First-principles data

Al3Ag (#221) / GGA-PBEsol (remark: doubtful: it includes the strain energy of another functional's geometry) / energy of mixing from Al and Ag in the Fm-3m structure: 16.17 meV/atom
calcite calcium carbonate (#167), neutral V_O defect, 30-site supercell / HSE06@PBE / computed widest gap near the Fermi level: 4.865 eV / computed gap between filled and empty levels: 4.865 eV
NiCo2SiGe (P3m1), (11-20) surface, 3.8 Å film / rSCAN / density of states within about 0.2 eV of the Fermi level: 0.932 states/eV per atom
magnesium fluoride (MgF2) (#74), neutral F_i defect, 24-site supercell / GGA-PBE / largest shift of a host atom: 0.939 Å
InGaSeTe (#160) / revPBE+D3(BJ) / hole mass (harmonic mean over directions): 0.190 m_e
sodium niobate (NaNbO3) (#15) / MACE-MPA-0+D3(BJ) (machine-learned potential) / volume: 14.0 Å³/atom; vs expt.: NaNbO3 (Pbcm): volume = 11.89 Å³/atom (diffraction)
WMo2Si6 (001) surface (#21), slab thickness = 13.2 Å / r²SCAN / surface energy: 2.05 J/m2
LiAg (10-10) surface (#166), slab thickness = 6.8 Å / GGA-PBEsol (remark: doubtful: it includes the strain energy of another functional's geometry) / surface energy: 0.75 J/m2
tetragonal TlInTe2 (I4/mcm), neutral Te interstitial, 32-atom cell, from the pure elements / r²SCAN / defect formation energy: 1.73 eV
zinc blende SiGe (110) surface, H-passivated thin film, t = 21.8 Å / HSE06@PBE / electron affinity: 3.38 eV
rutile rhodium dioxide / GGA-PBE / resistivity times mean free path, ρλ (along c): 12.13 10⁻¹⁶ Ω m²
GaAlSb2 (010) surface (#8), slab thickness = 4.4 Å / LDA / ionization energy: 5.06 eV
In2NP (P3m1), (11-20) surface, 3.8 Å film / GGA-PBE / electron affinity: 3.56 eV
Ni2GeSi (010) surface (#11), slab thickness = 3.4 Å / GGA-PBEsol / mean distance to the nearest neighbour: 2.237 Å / distance between the film's outermost nuclei: 3.064 Å / shortest distance between two atoms: 2.200 Å
AgCuAl (#44), neutral Al_Cu defect, 27-site supercell / AM05 / density of states within about 0.4 eV of the Fermi level: 0.229 states/eV per atom
WMo2S6 (#8), vanadium substituting for Mo (site 2 of 2), on 1 of 6 sublattice sites / PBE+D3(BJ) / substitution energy: -0.01 eV